Computed values

We ran rev-vdW-DF2 on cesium tetrabromopalladate (I4/mmm, #139) and found that its computed smallest direct gap is 1.326 eV.
We ran M08-HX on Cd4Hg2STe5 (P3m1, #156) (under biaxial strain of +1% in the (0001) plane) and found that its computed smallest direct gap is 2.535 eV.
When SrZrV2O8 (P-3m1, #164) is calculated with MS0, the computed smallest direct gap is 3.565 eV.
We ran GW (G0W0@r2SCAN) on SrYInSnO6 (R3, #146) and found that its computed smallest direct gap is 4.378 eV.
We ran HSE12 on NaCd2InSe2S2 (Fmm2, #42) and found that its computed smallest direct gap is 2.487 eV.
When MgZnTe2 (Pmc21) (+1.2% biaxial strain in the (100) plane) is calculated with HSE06, the computed smallest direct gap is 2.430 eV.
When Mn2SiSe4 (Cmmm, #65) is calculated with HSE06 (remark: doubtful), the computed smallest direct gap is 1.176 eV.
When ordered KNa0.5Li0.5S0.5Se0.5 (Pmm2, #25) (under biaxial strain of +0.5% in the (100) plane) is calculated with HSE06, the computed smallest direct gap is 3.490 eV.
We ran GW (G0W0@HSE06) on Na2CuAsS4 (I-42m, #121) and found that its computed smallest direct gap is 2.580 eV.
When ordered In0.25Al0.75P (P-4m2, #115) is calculated with PBE0-1/3, the computed smallest direct gap is 3.394 eV.
When ordered CsCuClI0.5Br0.5 (Amm2, #38) (+4.5% uniaxial strain parallel to [001]) is calculated with r2SCAN, the computed smallest direct gap is 2.092 eV.
When BaInGeH (P3m1, #156) is calculated with r2SCAN, the computed smallest direct gap is 0.567 eV.
We ran evGW0@PBEsol on zinc monosulfide (P3m1, #156) (+3.6% shear deformation between [0001] and [1-100]) and found that its computed smallest direct gap is 3.468 eV. Measurements on unstrained ZnS (sphalerite, F-43m) find a band gap of 3.6 eV (at Γ).
We ran HSE06 on Zr2Pt2GeSn (R3m) (on the lattice of Ti2Pt2GeSn) and found that its computed smallest direct gap is 1.994 eV.
When ordered ZnS0.2Te0.8 (R3m, #160) (+1.12% shear deformation between [11-20] and [0001]) is calculated with HSE06, the computed smallest direct gap is 1.468 eV, the energy relative to the unstrained cell is 0.237 meV/atom and the shear stress is 0.249 GPa.
We ran M11 on KIrSe2 (R3m, #160) and found that its computed smallest direct gap is 6.392 eV.
We ran PBEsol on Cd2HgZn3Se6 (P3m1) and found that its computed smallest direct gap is 0.214 eV.
When Na2Pd3O4 (Immm, #71) is calculated with DD-RSH-CAM, the computed smallest direct gap is 2.889 eV.
We ran r2SCAN on GeSi7 (Pmm2) and found that its computed smallest direct gap is 0.883 eV.
We ran HSE06 on aluminium nitride (R3m, #160) (at 7.5 gigapascals) and found that its computed smallest direct gap is 5.917 eV. In the lab, AlN (F-43m) shows a smallest direct gap of 5.93 eV (film, spectroscopic ellipsometry).
When YZnPO (R-3m, #166) (+4.5% shear deformation between [1-100] and [11-20]) is calculated with HSE06, the computed smallest direct gap is 1.933 eV, the energy relative to the unstrained cell is 6.473 meV/atom and the shear stress is 2.791 GPa.
We ran LDA on hafnium(IV) silicate (I4_1/amd, #141) (under biaxial strain of -1% in the (100) plane) and found that its computed smallest direct gap is 5.815 eV.
We ran r2SCAN+D3(BJ) on BiGaSb2S6 (R3m, #160) (using the BiInSb2S6 cell parameters) and found that its computed smallest direct gap is 0.789 eV.
We ran GW (G0W0@HSE06) on ordered Sc0.5In0.25Al0.25N (Pm, #6) (under biaxial strain of +1.5% in the (010) plane) and found that its computed smallest direct gap is 3.133 eV.
When Na2CaGeCl6 (R3) (-2.25% biaxial strain in the (0001) plane) is calculated with HSE06, the computed smallest direct gap is 5.132 eV.
We ran r2SCAN+rVV10 on ordered SrSe0.5Te0.5 (R3m, #160) and found that its computed smallest direct gap is 2.800 eV.
We ran PBEsol on LaPdSb (F-43m, #216) and found that its computed smallest direct gap is 1.016 eV.
When rubidium hexafluoridobromate(V) (R-3m, #166) (under biaxial strain of +3% in the (10-10) plane) is calculated with HSE06, the computed smallest direct gap is 5.407 eV, the energy relative to the unstrained cell is 2.040 meV/atom and the mean in-plane stress, positive in tension is 0.572 GPa.
We ran DD-RSH-CAM on Mg3ZnO4 (Pmmm) (-3% uniaxial strain along [010], other dimensions held) and found that its computed smallest direct gap is 7.458 eV.
We ran evGW@r2SCAN on GaBNAs (P-6m2, #187) (+1% equibiaxial strain in (0001), other strain components zero) and found that its computed smallest direct gap is 0.621 eV.
When Rb2H2S (C2/c, #15) (using the K2H2S cell parameters) is calculated with evGW0@r2SCAN, the computed smallest direct gap is 6.044 eV.
When Pb3ZnSn2S6 (C2/m, #12) (using the Pb3CdSn2S6 cell parameters) is calculated with MS1, the computed smallest direct gap is 0.771 eV.